First-principles data

## Ga4SbAs3 (P-43m)
LDA results
calculated electronic band gap: 0.00 eV
observed: GaAs0.75Sb0.25 (alloy, F-43m): band gap 1.08 eV (film, 300 K, photoemission)

## LaOBr (P4/nmm), at 1.5 GPa
HSE06 results
calculated electronic band gap: 5.20 eV
observed: LaOBr (P4/nmm) at ambient pressure: band gap 5.35 eV (powder, diffuse reflectance)

## wurtzite InN (P6₃mc)
HSE12s results
calculated electronic band gap: 0.82 eV
observed: band gap 0.67 eV

## Rh₂RuLaB (P4/mmm)
PBEsol results
calculated electronic band gap: 0.00 eV